Calculated properties

trigonal Sr3WCr2MnCu2 (P-3m1) / DFT-r2SCAN / volume 26.9 Å^3/atom
SrNbVO6 (Pna21) / DFT-r2SCAN / volume 13.8 Å^3/atom
monoclinic BiNb2O7 (Cc) / r²SCAN+rVV10 / volume 12.5 Å^3/atom
orthorhombic LaYHfSe5 (Pmc21) / r²SCAN+rVV10 / volume 24.6 Å^3/atom
monoclinic CaMgRh2O5 (P21/m) / DFT-r2SCAN / volume 10.6 Å^3/atom
orthorhombic GaRuO4 (Cmmm) / DFT-r2SCAN / volume 10.4 Å^3/atom
monoclinic NaAuHfO3 (P21/c) / DFT-r2SCAN / volume 14.0 Å^3/atom
ordered inverse spinel Mg2VO4 (P4122) / DFT-r2SCAN / volume 10.5 Å^3/atom
rhombohedral Mg2BN2F (R-3m) / r²SCAN+rVV10 / volume 13.0 Å^3/atom
tetragonal PbCuF4 (I4/mcm) / r²SCAN+U / volume 14.7 Å^3/atom
trigonal Sn2PO4 (P-3) / r²SCAN+rVV10 / volume 20.6 Å^3/atom
tetragonal PtHg3 (P4/nmm) / DFT-r2SCAN / volume 24.1 Å^3/atom
monoclinic ErZrSbO5 (P21/c) / r²SCAN+rVV10 / volume 13.4 Å^3/atom
Cu2PdGeO5 (P-1) / DFT-r2SCAN / volume 10.6 Å^3/atom
ScNbOSe3 (C2/m) / r²SCAN+rVV10 / volume 18.1 Å^3/atom
monoclinic ordered BiSb1.5P1.5 (C2/c) / r²SCAN+rVV10 / volume 28.4 Å^3/atom
cubic Mn3AlB (Pm-3m) / SCAN / volume 13.0 Å^3/atom
triclinic GaP3N6 (P1) / r²SCAN+rVV10 / volume 10.7 Å^3/atom
cubic lithium nitridoferrate(III) (Li3FeN2) (Ia-3) / DFT-HSE06 / volume 9.1 Å^3/atom
triclinic Cu2Ga2O5 (P-1) / DFT-r2SCAN / volume 10.4 Å^3/atom
Rb2NiSe3 (P21/m) / DFT-r2SCAN / volume 29.9 Å^3/atom
tetragonal V6Ni5Cu4 (P42/mnm) / DFT-r2SCAN / volume 11.9 Å^3/atom
Al5B12 (P6/mmm) / DFT-r2SCAN / volume 8.7 Å^3/atom
trigonal FeAlSb (P3m1) / r²SCAN+rVV10 / volume 21.5 Å^3/atom
monoclinic Hf3O5 (Cc) / DFT-r2SCAN / volume 12.3 Å^3/atom
orthorhombic Ca2CoFe2N3 (Cmm2) / DFT-r2SCAN / volume 15.2 Å^3/atom
monoclinic Y3GeTaCl5 (P21/m) / r²SCAN+rVV10 / volume 24.9 Å^3/atom
orthorhombic HfRu2Se6 (Pnnm) / r²SCAN+rVV10 / volume 20.8 Å^3/atom
Al2WO6 (P321) / DFT-r2SCAN / volume 9.5 Å^3/atom
triclinic ordered MnSn0.5Si0.5O3 (P-1) / r²SCAN+U+rVV10 / volume 12.1 Å^3/atom
triclinic CuIn3Si2 (P1) / DFT-r2SCAN / volume 21.9 Å^3/atom
alpha-ferric fluoride / r²SCAN+U / volume 12.8 Å^3/atom [experimental value: volume = 12.98 Å³/atom (diffraction)]